Within PBE+D3(BJ), 1T-SSeSn is found to have a volume of 24.1 Å³ per atom.

Within DFT (PBEsol), Ti4CN3 (Pm-3m) (at 10 GPa) is found to have a volume of 9.1 Å³ per atom.

Ni2Pd (P-3m1) was studied in DFT (PBE), where its volume equals 12.6 Å³ per atom.

wurtzite CdS (P63mc) was studied in DFT-LDA, where its volume equals 24.2 Å³ per atom. Experiment gives it a volume of 25.12 Å³/atom (diffraction).

NbNiO2S2 (Pm) (8 GPa) was studied in DFT (PBEsol), where its volume equals 12.8 Å³ per atom.

ordered CrW0.5Mo0.5N2 (Cm) was studied in PET-OMat-S (machine-learned potential), where its volume equals 9.2 Å³ per atom.

HoRu2Sn2 (I4/mmm) was studied in PET-OMat-S (machine-learned potential), where its volume equals 21.6 Å³ per atom.

Within r2SCAN+D3(BJ), SbB7N8 (P-6m2) is found to have a volume of 10.5 Å³ per atom.